- Cu₂GeCl₆ in R3̄: DFT-LDA (remark: without LO-TO splitting) highest Γ-point phonon frequency 294 cm⁻¹
- Cd2Pb2BiAs3 in C2, on the lattice of Cd2Sn2BiAs3: r²SCAN (remark: without LO-TO splitting) highest Γ-point phonon frequency 209 cm⁻¹
- BaRhSbO₆ in P312: r²SCAN (remark: without LO-TO splitting) highest Γ-point phonon frequency 654 cm⁻¹
- ZrHf₂S₃Se₃ in P3m1, constrained to the ZrPt₂S₃Se₃ lattice: rVV10 (remark: without LO-TO splitting) highest Γ-point phonon frequency 330 cm⁻¹
- ordered In₀.₈Ga₀.₂P₀.₂As₀.₈ in R3m: GGA-PBEsol (remark: without LO-TO splitting) highest Γ-point phonon frequency 338 cm⁻¹
- MgCd₅S₆ in Cm, -1.2% equibiaxial strain in (010): GGA-PBEsol (remark: without LO-TO splitting) highest Γ-point phonon frequency 342 cm⁻¹
- Al7In in Fm-3m: PET-OMAD-S (machine-learned potential) (remark: without LO-TO splitting) highest Γ-point phonon frequency 291 cm⁻¹
- Sc₄Au₃ in R3̄m: GGA-PBEsol (remark: without LO-TO splitting) highest Γ-point phonon frequency 226 cm⁻¹
- Mg₂CdO₃ in P3̄m1, 6 GPa: GGA-PBEsol (remark: without LO-TO splitting) highest Γ-point phonon frequency 600 cm⁻¹
- YPt₃P in P4mm, -2% equibiaxial strain in (001): PET-MAD-S 1.6 (machine-learned potential) (remark: without LO-TO splitting) highest Γ-point phonon frequency 433 cm⁻¹
- ordered WGe₀.₅Si₁.₅ in Cm: GGA-PBEsol (remark: without LO-TO splitting) highest Γ-point phonon frequency 426 cm⁻¹
- RuGaGe in F-43m: HISS (remark: without LO-TO splitting) highest Γ-point phonon frequency 188 cm⁻¹
- SrIrF₆ in R3̄: r²SCAN (remark: doubtful: it relaxed to a cell whose proportions differ from the given one's by over 8%; without LO-TO splitting) highest Γ-point phonon frequency 622 cm⁻¹
- InSe (indium monoselenide) in C2/m: PET-MAD-S 1.6+D3(BJ) (machine-learned potential) (remark: without LO-TO splitting) highest Γ-point phonon frequency 228 cm⁻¹; vs expt.: InSe (gamma (layered), R3m): highest zone-centre phonon 227 cm⁻¹ (Raman)
- GePTe3 in R-3, +1.5% biaxial strain in the (0001) plane: DFT-LDA (remark: without LO-TO splitting) highest Γ-point phonon frequency 292 cm⁻¹
- InGa5PBi5 in P3m1: PET-MAD-S 1.6 (machine-learned potential) (remark: without LO-TO splitting) highest Γ-point phonon frequency 322 cm⁻¹
- V₂W₂O₁₁ in R3̄m: MACE-MPA-0+D3(BJ) (machine-learned potential) (remark: without LO-TO splitting) highest Γ-point phonon frequency 979 cm⁻¹
- InGaO3 in Pcca, on the lattice of BiGaO3: GGA-PBEsol (remark: without LO-TO splitting) highest Γ-point phonon frequency 648 cm⁻¹
- RbCsCaH₄ in I4mm: GGA-PBEsol (remark: without LO-TO splitting) highest Γ-point phonon frequency 1116 cm⁻¹
- ordered NaGaSe₁.₅Te₀.₅ in C2: r²SCAN (remark: without LO-TO splitting) highest Γ-point phonon frequency 249 cm⁻¹
- fluorite-type PtSn₂, +2% equibiaxial strain in (111): GGA-PBEsol (remark: without LO-TO splitting) highest Γ-point phonon frequency 144 cm⁻¹
- Cr2AlB in P63/mmc, -0.8% uniaxial strain along [11-20]: HSE (remark: without LO-TO splitting) highest Γ-point phonon frequency 754 cm⁻¹
- ordered Mg₀.₄Cd₀.₆S₀.₆Se₀.₄ in R3m: BLYP (remark: without LO-TO splitting) highest Γ-point phonon frequency 346 cm⁻¹
- ScIrCoGa in F-43m: vdW-DF3-opt1 (remark: without LO-TO splitting) highest Γ-point phonon frequency 286 cm⁻¹
- TaTi2AlB8 in P6/mmm: GGA-PBEsol (remark: without LO-TO splitting) highest Γ-point phonon frequency 908 cm⁻¹
- Pb₃Si₅Ge₈ in R3m: GGA-PBEsol (remark: without LO-TO splitting) highest Γ-point phonon frequency 371 cm⁻¹
- CaCu₂As₂ in P3̄m1: GGA-PBEsol (remark: without LO-TO splitting) highest Γ-point phonon frequency 228 cm⁻¹
- ScGaAl in P-6m2: DFT-LDA (remark: without LO-TO splitting) highest Γ-point phonon frequency 350 cm⁻¹
- ScAs₃Te₆ in R3m: rVV10 (remark: without LO-TO splitting) highest Γ-point phonon frequency 234 cm⁻¹
- Ba₂MnTeO₆ in Fm3̄m: GGA-PBEsol (remark: not the ground state; doubtful: the k-mesh, or the interpolation on it, may be too coarse; without LO-TO splitting) highest Γ-point phonon frequency 565 cm⁻¹
- Mg₂Hg₅Te₇ in R3m: GGA-PBEsol (remark: without LO-TO splitting) highest Γ-point phonon frequency 263 cm⁻¹
- Cu₂CaSnSSe₃ in Cm: MACE-MPA-0 (machine-learned potential) (remark: without LO-TO splitting) highest Γ-point phonon frequency 304 cm⁻¹